First-principles data

Measurements on Cs2O2 (Immm) find a formation enthalpy of -497.87 kJ/mol (298.15 K). Within r2SCAN+U, Cs2O2 (Immm) (no spin) is found to have a ΔHf of -1.22 eV per atom.
Sr3Ga4O9 (P-1) was studied in hybrid DFT (HSE06), where its ΔHf equals -2.41 eV per atom.
Within r2SCAN+rVV10, V3CAs (Cmcm, orthorhombic) is found to have a ΔHf of -0.62 eV per atom.
When Li2CuO2 (Immm) is measured, the formation enthalpy is -778.2 kJ/mol (powder, 298 K, oxide melt drop solution calorimetry). Within DFT (r2SCAN), Li2CuO2 (C2/m, monoclinic) is found to have a ΔHf of -1.52 eV per atom.
Within DFT (r2SCAN), Fe8Co2Si (R-3m, rhombohedral) is found to have a ΔHf of -0.16 eV per atom.
Sc3SbTe2 (Immm, orthorhombic) was studied in r2SCAN+rVV10, where its ΔHf equals -1.26 eV per atom.
Cs2HgGeTe4 (I-42m, tetragonal) was studied in vdW-DF3-opt2, where its ΔHf equals -0.54 eV per atom.
Within hybrid DFT (HSE06), BiTi7Si8O28 (C2) is found to have a ΔHf of -2.88 eV per atom.